{"formula": "Cd5MgSe4Te2", "sg": "P3m1", "case": "+1.6% uniaxial strain along [11-20]", "xc": "r2SCAN meta-GGA", "cell volume per atom [Å3/atom]": 30.6}
{"formula": "Ni2PtAl3", "sg": "P3m1", "xc": "AM05", "cell volume per atom [Å3/atom]": 13.3}
{"formula": "RbKAgAs", "sg": "P21/m, no. 11", "xc": "PET-OMat-S (machine-learned potential)", "cell volume per atom [Å3/atom]": 32.9}
{"formula": "HfRuSi", "sg": "P-62m, no. 189", "xc": "mBEEF", "cell volume per atom [Å3/atom]": 15.2}
{"formula": "TlGaSSe", "sg": "P3m1, no. 156", "case": "+2.25% uniaxial deformation along [1-100]", "xc": "r2SCAN+D3(BJ)", "cell volume per atom [Å3/atom]": 25.9}
{"formula": "Hf2Nb3MoN6", "sg": "Amm2", "case": "-2% biaxial strain in the (001) plane", "xc": "HSE06 hybrid DFT", "cell volume per atom [Å3/atom]": 10.4}
{"formula": "Ti5CoSi2", "sg": "P-4m2, no. 115", "xc": "optB86b-vdW", "cell volume per atom [Å3/atom]": 14.2}
{"formula": "C7H5P", "sg": "Pc, no. 7", "case": "under an applied pressure of 1 GPa", "xc": "HSE06+D3", "cell volume per atom [Å3/atom]": 11.2}
{"formula": "C20H13Br2Sb", "sg": "P-1, no. 2", "xc": "HSE06+D3", "cell volume per atom [Å3/atom]": 12.4}
{"formula": "C10H4N2S2", "sg": "P21/c", "case": "+3% biaxial strain in the (010) plane", "xc": "PET-OMat-S+D3(BJ) (machine-learned potential)", "cell volume per atom [Å3/atom]": 12.5, "lab value": "unstrained C10H4N2S2 (P21/c): volume = 12.86 Å³/atom (293 K, diffraction)"}
{"formula": "InS (indium monosulfide)", "sg": "Pnnm, no. 58", "case": "+3% uniaxial deformation along [100]", "xc": "HSE06 hybrid DFT", "cell volume per atom [Å3/atom]": 26.0, "lab value": "unstrained InS (Pnnm): volume = 23.29 Å³/atom (diffraction)"}
{"formula": "Sr2MgO2I2", "sg": "C2/m, no. 12", "xc": "PET-OMat-S (machine-learned potential)", "cell volume per atom [Å3/atom]": 25.7}
{"formula": "Lu3Sb2Te", "sg": "P63/mmc, no. 194", "xc": "r2SCAN meta-GGA", "cell volume per atom [Å3/atom]": 28.1}
{"formula": "MgYAg2", "sg": "P63/mmc, no. 194", "xc": "MACE-MPA-0 (machine-learned potential)", "cell volume per atom [Å3/atom]": 22.4}
{"formula": "Zr3NbMg2C2", "sg": "P3m1, no. 156", "xc": "r2SCAN meta-GGA", "cell volume per atom [Å3/atom]": 18.3}
{"formula": "Zn4AlGaO7", "sg": "P63/mmc, no. 194", "xc": "r2SCAN meta-GGA", "cell volume per atom [Å3/atom]": 11.0}
{"formula": "CaC2-III", "sg": "C2/m", "xc": "DFT (PBEsol)", "cell volume per atom [Å3/atom]": 15.7, "lab value": "CaC2 (P-1): volume = 16.32 Å³/atom (diffraction)"}
{"formula": "Mg2HgZnSeTe3", "sg": "Pmm2", "xc": "PET-OMat-S (machine-learned potential)", "cell volume per atom [Å3/atom]": 32.1}
{"formula": "SrHgIn3", "sg": "I4mm, no. 107", "xc": "HSEsol", "cell volume per atom [Å3/atom]": 27.0}
{"formula": "Rh2CoRuAl4", "sg": "R-3m, no. 166", "xc": "DFT (PBEsol)", "cell volume per atom [Å3/atom]": 12.7}
{"formula": "Ti2Ta2CoAl7", "sg": "Imm2, no. 44", "case": "(001) in-plane biaxial strain of -1.5%", "xc": "DFT (PBEsol)", "cell volume per atom [Å3/atom]": 14.8}
{"formula": "RuPtAl2", "sg": "P4/mmm, no. 123", "xc": "vdW-DF2", "cell volume per atom [Å3/atom]": 14.8}
{"formula": "Ti6C3S2", "sg": "C2/m", "case": "+1% biaxial strain in the (100) plane", "xc": "DFT (PBEsol)", "cell volume per atom [Å3/atom]": 13.0}
{"formula": "Bi2O3", "sg": "P-421c", "case": "-1% biaxial strain in the (001) plane", "xc": "DFT (PBEsol)", "cell volume per atom [Å3/atom]": 16.5, "lab value": "unstrained Bi2O3 (P-421c): volume = 16.88 Å³/atom (diffraction)"}